Calculated properties

InGaAsBi in P3m1 was studied in WC, where its cell volume per atom equals 29.8 Å³/atom.

In the lab, Cr3Pt (Pm-3n) at ambient pressure shows a volume of 13.03 Å³/atom (diffraction). Within DFT-r2SCAN, A15 Cr$_{3}$Pt in Pm$\bar{3}$n (at p = 4.5 GPa) is found to have a cell volume per atom of 12.3 Å³/atom.

Within GFN1-xTB (tight binding), In2GaP2As in I-4m2 (-1.5% biaxial strain in the (001) plane) is found to have a cell volume per atom of 24.9 Å³/atom.

Within DFT (LDA), B$_{3}$N$_{2}$P in C222 (at p = 6 GPa) is found to have a cell volume per atom of 7.4 Å³/atom.

Within rVV10, SnPtS$_{2}$Te$_{2}$ in P3m1 (remark: doubtful: it relaxed to a cell whose proportions differ from the given one's by over 8%) is found to have a cell volume per atom of 25.6 Å³/atom.

Sn3Pb5O12 in P1 (-0.5% biaxial strain in the (001) plane) was studied in DFT-PBEsol, where its cell volume per atom equals 14.6 Å³/atom.

Mo$_{8}$SiGe$_{3}$ in P422 was studied in PET-MAD-S 1.6 (machine-learned potential), where its cell volume per atom equals 15.0 Å³/atom.

When ScVO4 (I41/amd) is measured, the volume is 11.72 Å³/atom (diffraction). scandium vanadate in C2/m was studied in PET-MAD-S 1.6 (machine-learned potential), where its cell volume per atom equals 12.8 Å³/atom.

the zirconium vanadium chromium germanide Zr$_{2}$VCrGe$_{2}$ in Immm was studied in SevenNet-0 (machine-learned potential), where its cell volume per atom equals 16.7 Å³/atom.

the Ru-Pt-Ni compound Ru$_{2}$PtNi in Cmmm was studied in AM05, where its cell volume per atom equals 13.0 Å³/atom.

Within DFT-r2SCAN, MnPtO3 in R-3 is found to have a cell volume per atom of 11.3 Å³/atom.

When Ag (Fm-3m) is measured, the volume is 17.05 Å³/atom (293 K, diffraction). Within SCC-DFTB (tight binding), silver is found to have a cell volume per atom of 19.3 Å³/atom.

Within DFT-r2SCAN, NaRhGa in P4/nmm is found to have a cell volume per atom of 20.6 Å³/atom.

gallium(I) bromide in Cmcm was studied in DFT (LDA), where its cell volume per atom equals 27.8 Å³/atom.

Within OFR2, TaNbCuNi in P4mm is found to have a cell volume per atom of 14.5 Å³/atom.

Within DFT-PBEsol, K$_{2}$NaLiTeSe in I2$_{1}$2$_{1}$2$_{1}$ is found to have a cell volume per atom of 29.1 Å³/atom.

the tin platinum selenide SnPt$_{3}$Se$_{8}$ in C2/m was studied in rVV10, where its cell volume per atom equals 23.0 Å³/atom.

Ca$_{6}$SeTe$_{5}$ in C2/m was studied in DFT-PBEsol, where its cell volume per atom equals 30.1 Å³/atom.

Within DFT-r2SCAN, the In-Au-Bi compound InAu$_{2}$Bi in Pm (at p = 4 GPa) is found to have a cell volume per atom of 22.0 Å³/atom.

Within DFT (LDA), the Ta-Pt-In compound TaPtIn in F$\bar{4}$3m is found to have a cell volume per atom of 19.3 Å³/atom.

Within DFT-HSE06, the Ti-Pt compound Ti$_{2}$Pt in I4/mmm is found to have a cell volume per atom of 15.8 Å³/atom.

Measurements on unstrained MnO (Fm-3m) find a volume of 10.97 Å³/atom (diffraction). Within LDA+U, MnO in Cmc21 (-2% biaxial strain in the (001) plane) is found to have a cell volume per atom of 12.5 Å³/atom.

Experimentally, unstrained MgTe (P63mc) has a volume of 32.42 Å³/atom (diffraction). zinc blende magnesium telluride (uniaxial [110] strain of +2.4%) was studied in DFT-PBEsol, where its cell volume per atom equals 33.5 Å³/atom.

Within DFT-PBEsol, TaNbCN in P6$_{3}$mc is found to have a cell volume per atom of 11.0 Å³/atom.